According to r²SCAN, CaIrMnSi2 [I-4m2] (remark: without LO-TO splitting) has a top zone-centre optical mode of 392 cm^-1. According to GGA-PBEsol, Al3Cu2Ir [Cmmm] (remark: without LO-TO splitting) has a top zone-centre optical mode of 352 cm^-1. At the HSE level, NiRuV [P-6m2] shows a stiffness matrix element C13 of 170.2 GPa, a stiffness matrix element C33 of 513.7 GPa, a stiffness matrix element C44 of 45.53 GPa, a polycrystalline Poisson's ratio ν (Hill average) of 0.348, an isotropic aggregate VP of 6.371 km/s and a transverse elastic wave velocity in the polycrystal of 3.075 km/s. According to PET-OMat-S (machine-learned potential), GaMgPt2 [P4/mmm] has a stiffness matrix element C44 of 62.56 GPa, a polycrystalline Poisson's ratio ν (Hill average) of 0.334, an isotropic aggregate VP of 4.034 km/s, a transverse elastic wave velocity in the polycrystal of 2.013 km/s and a θD from elastic constants of 269.1 K. According to revTPSS, Ta2Mo2Se5Te3 [P3m1] has a net magnetic moment μ of 0.00 μB/atom. At the HSE03+SOC level, Al3Cu2CoCa3Sr3 [Cm] (under an applied pressure of 1 GPa) shows a volume per atom of 30.0 Å3/atom. According to r²SCAN, Si4C3Ge [Pmm2] (+2% biaxial strain in (001), no Poisson relaxation) (remark: doubtful: the k-mesh, or the interpolation on it, may be too coarse) has a maximum first-shell Ge–neighbour separation r_max of 2.334 Å. According to r²SCAN, chalcopyrite InCuS2 [I-42d] (ε_biax = +3% in the (001) plane) has a volume per atom of 21.6 Å3/atom. In the lab, unstrained InCuS2 (I-42d) shows a volume of 21.22 Å³/atom (diffraction). At the GGA-PBEsol level, InMg2NaSeS3 [Cm] shows a formation energy per atom of -1.09 eV atom⁻¹. At the GGA-PBEsol level, Sc2PN [P4/mmm] shows a volume per atom of 14.8 Å3/atom. According to r²SCAN, YLaO3 [P21/m] has a formation energy per atom of -3.81 eV atom⁻¹. At the PET-OMat-S+D3(BJ) (machine-learned potential) level, Pt2La2IBr [C2/m] shows a formation energy per atom of -1.47 eV atom⁻¹. According to r²SCAN, Mn2P [P4/nmm] (remark: not the ground state) has a net magnetic moment μ of 1.71 μB/atom. According to GGA-PBEsol, Rh4Zr4ZnMg3 [I4mm] has an isotropic aggregate VP of 4.955 km/s, a transverse elastic wave velocity in the polycrystal of 2.778 km/s and a θD from elastic constants of 356.5 K. At the r2SCAN+rVV10 level, SnGeS3 [R-3] (remark: doubtful: it relaxed to a cell whose proportions differ from the given one's by over 8%) shows a formation energy per atom of -0.33 eV atom⁻¹. At the GGA-PBEsol level, NbYO4 [P2/c] shows a directionally averaged hole effective mass (harmonic mean) of 1.721 m_e, a shear modulus (VRH average) of 69.53 GPa, an E_VRH of 182.3 GPa, a maximum phonon frequency at Γ (simulation cell) of 792.9 cm^-1, a polycrystalline Poisson's ratio ν (Hill average) of 0.311 and an isotropic aggregate VP of 6.695 km/s. According to HSE, CuNiSb2 [P-3m1] (ε_biax = +2% in the (11-20) plane) has a DOS within ~0.2 eV of EF of 0.279 states/eV per atom, a Fermi velocity averaged over the Fermi surface of 9.283 10⁵ m/s, an energy difference ΔE with respect to the unstrained lattice of 6.407 meV atom⁻¹ and a mean in-plane normal stress in the tension-positive convention of 2.656 GPa. At the rVV10 level, Ga4HgSb4Te [R3m] shows a calculated bandgap of 0.00 eV. According to PET-OMat-S (machine-learned potential), Na2KSb [Fm-3m] has a bulk modulus K of 18 GPa. According to GGA-PBEsol, Co4Ni3Ge2 [P-3m1] has a formation energy per atom of -0.11 eV atom⁻¹. According to r²SCAN, Fr2AsOClF4 [I4mm] has an orientationally averaged electronic relative permittivity εr,∞ of 2.293, a static refractive index n(0) averaged over directions of 1.514 and a linear birefringence (e-ray index minus o-ray index) of 0.021. According to MACE-MPA-0 (machine-learned potential), SrO3 [Aea2] (remark: doubtful: it relaxed to a cell whose proportions differ from the given one's by over 8%) has a wavenumber of the lowest-lying optical phonon at the Brillouin zone centre (negative if imaginary) of 83.23 cm^-1. At the r2SCAN+D3(BJ)-ATM level, BiMgS2I [C2/m] shows a me* of 0.40 m_e. According to r²SCAN, Sr2OI2 [Ibam] has a formation energy per atom of -2.50 eV atom⁻¹. According to LAK, Cu2Ti2C [R-3m] (remark: doubtful: it includes the strain energy of another functional's geometry) has a formation energy per atom of -0.29 eV atom⁻¹. According to N12, Ag2Sr2Se3 [C2/m] has a formation energy per atom of -1.04 eV atom⁻¹. At the r2SCAN+D4 level, GaInRbCsO4 [I-4] shows a formation energy per atom of -1.85 eV atom⁻¹. At the AM05+SOC level, FeSi2 [P42/mnm] shows a calculated smallest direct gap of 0.847 eV. In the lab, FeSi2 (Cmce) shows a smallest direct gap of 0.83 eV. According to HSE, SiGe5O12 [P1] (remark: doubtful: it includes the strain energy of another functional's geometry) has a SiO2–GeO2 mixing energy (C2/c endmembers as reference) of 5.021 meV atom⁻¹. At the GGA-PBEsol level, Cu4Ag5 [I4/mmm] shows a wavenumber of the lowest-lying optical phonon at the Brillouin zone centre (negative if imaginary) of 85.81 cm^-1. According to GGA-PBEsol, InAl3Mg2O8 [Cm] (remark: without LO-TO splitting) has a top zone-centre optical mode of 765 cm^-1. At the r²SCAN level, CoNb2 [I4/mcm] (ε_biax = +1.5% in the (110) plane) shows a volume per atom of 15.6 Å3/atom.